Calculated properties

Calculations on Pd3Te2 in R32 with PET-OMat-S (machine-learned potential) yield a volume of 21.9 Å³/atom. With DFT-LDA, we obtain for CsKHgF6 in P3m1 a volume of 15.4 Å³/atom. With HSE06 hybrid DFT, we obtain for HfZrV10 in C2/m (+1.6% biaxial strain in the (001) plane) a volume of 14.9 Å³/atom. In experiments on TiRu (Pm-3m), the volume is 14.47 Å³/atom (diffraction). Calculations on B2 TiRu with DFT (PBEsol) yield a volume of 14.1 Å³/atom. With DFT (PBEsol), we obtain for rock-salt magnesium selenide a volume of 20.2 Å³/atom. Calculations on Mo2Si in I4/mcm with r2SCAN+SOC yield a volume of 14.4 Å³/atom. When unstrained V2O5 (Pmmn) is measured, the volume is 12.80 Å³/atom (292 K, diffraction). Calculations on alpha-V2O5 in Pmmn (-1.5% biaxial strain in the (100) plane) with r2SCAN+rVV10 yield a volume of 12.1 Å³/atom. Calculations on MgSnSeO6 in P312 with DFT (PBEsol) yield a volume of 11.1 Å³/atom. With r2SCAN meta-GGA, we obtain for In5AlSb5As in P3m1 a volume of 33.1 Å³/atom. With DFT (PBEsol), we obtain for Lu2GeMoO8 in I-4 a volume of 11.3 Å³/atom. With SOGGA, we obtain for Cd5S2Se3 in Imm2 a volume of 26.5 Å³/atom. With r2SCAN+D4, we obtain for In6N4PAs in P3m1 a volume of 18.7 Å³/atom. With DFT (PBEsol), we obtain for Bi2AsS in R-3m a volume of 25.4 Å³/atom. Calculations on Mg2Y6Ga3Si in I4mm with DFT-LDA yield a volume of 22.3 Å³/atom. With HSE06 hybrid DFT, we obtain for Ti3Co2Ir3 in P-62m (uniaxially strained by -3.6% along [0001]) a volume of 13.2 Å³/atom. With Stillinger-Weber (force field), we obtain for CdHgTe2 in P3m1 a volume of 33.8 Å³/atom. Experimentally, unstrained TiNiGa (P-62m) has a volume of 14.08 Å³/atom (diffraction). With r2SCAN+SOC, we obtain for TiNiGa in P-62m ((10-10) in-plane biaxial strain of -0.5%) a volume of 13.5 Å³/atom. With optB88-vdW, we obtain for RaCaSe2 in R-3m a volume of 32.3 Å³/atom. Experimentally, K2AlF5 (P4/mmm) has a volume of 16.45 Å³/atom (diffraction). With DFT-LDA, we obtain for K2AlF5 in P4/mmm a volume of 14.6 Å³/atom. With HSE06+D3(BJ), we obtain for TeSePtS6 in Cm a volume of 21.1 Å³/atom. In the lab, MgGeO3 (C2/c) shows a volume of 10.88 Å³/atom (293 K, diffraction). With r2SCAN meta-GGA, we obtain for post-perovskite MgGeO3 in Cmcm a volume of 9.1 Å³/atom. Calculations on CoNiIr4 in P4/mmm with MACE-MPA-0 (machine-learned potential) yield a volume of 13.5 Å³/atom. With CAM-B3LYP+SOC, we obtain for Ag2HgSnSTe3 in Cm (at p = 4 GPa) a volume of 29.5 Å³/atom. When NaBF4 (Cmcm) at ambient pressure is measured, the volume is 12.11 Å³/atom (diffraction). Calculations on ferruccite (sodium fluoborate) in Cmcm (at p = 3 GPa) with r2SCAN meta-GGA yield a volume of 10.7 Å³/atom.